Simulation summary

ZrTa2WC4 in Cmmm, +1% biaxial strain in the (010) plane / DFT (PBEsol) / DOS near E_F (about ±0.2 eV) 0.314 states/eV per atom
PtNiGeSi in Pmn21, on the lattice of PtPdGeSi / r2SCAN meta-GGA / DOS near E_F (about ±0.2 eV) 0.305 states/eV per atom
Mn2SeTe in P-6m2 / BLYP / calculated bandgap 0.00 eV [experiment: Mn2SeTe (alloy, P63mc): band gap 2.7 eV (film, UV-visible optical transmission)]
GeSi5 in Cm / r2SCAN meta-GGA / V/N 22.0 Å^3/atom
Sc2Ti2O7 in C2/m, +0.75% biaxial strain in the (010) plane / DFT (PBEsol) (remark: doubtful) / hole effective mass (harmonic mean over directions) 1.373 mₑ
BaZrO2Cl2 in P4mm, at 16 GPa / GLLB-SC (remark: doubtful) / hole effective mass (harmonic mean over directions) 1.844 mₑ
Fe7CoNi6 in P4/mmm / MEAM (force field) / V/N 11.5 Å^3/atom
Li2MnF6 (lithium hexafluoromanganate(IV)) in P-31c / PBE+U / highest spin moment of any atom 2.958 Bohr magnetons